First-principles data

PtCuSn₂ (10-10) surface (No. 164), d_slab = 3.5 Å / PET-MAD-S 1.6 (machine-learned potential) / specific surface energy: 0.93 J/m^2
CaFeOS (No. 186) / PBEsol (remark: not the ground state) / lattice parameter a: 3.725 angstrom / length of lattice vector c: 10.89 angstrom; vs expt.: a = 3.752, c = 11.384 Å (6 K, neutron diffraction)
perovskite KMgF3 (Pm-3m), Sb substituting for Mg, 1 in 8 / PBE / net μ_spin per cell: 1 μB / max. atomic spin moment m_s: 0.298 μB
In3GaTe4 (Pm), sheet, 2 layers / r²SCAN+rVV10 / direction-averaged hole mass m_h (harmonic mean): 1.820 m0
ScGaAlN₃ (11-20) surface (No. 156), d_slab = 9.7 Å / PBE / E_vac − E_CBM: 2.60 eV
cinnabar-type HgSe (10-10) surface, d_slab = 13.5 Å / HSE06 / calculated direct band gap: 1.693 eV; vs expt.: bulk HgSe (F-43m): band gap = 0.0 eV (zero-gap material)
LiSbO₃ (11-20) surface (No. 148), d_slab = 7.8 Å / r2SCAN / E_vac − E_CBM: 4.89 eV
L11 NiCu (11-20) surface, d_slab = 6.3 Å / PBEsol / specific surface energy: 2.83 J/m^2
NaZnSb (100) surface (No. 129), d_slab = 4.4 Å / RPBE (remark: doubtful: it includes the strain energy of another functional's geometry) / specific surface energy: 0.36 J/m^2
ordered W₀.₅Mo₀.₅GeSi (100) surface (No. 12), d_slab = 12.1 Å / PBE / work function: 4.47 eV
SnSi₂Ge₃ (No. 8), neutral vacancy on the Ge sublattice (site 4 of 4), 36-atom cell, μ_i = μ_i(pure element) / r2SCAN (remark: doubtful) / energy of formation: 3.66 eV
rock-salt YBi (Fm-3m) / PBE / DOS within ~0.2 eV of E_F: 0.151 states/eV per atom / mean Fermi velocity ⟨v_F⟩: 6.989 10⁵ m/s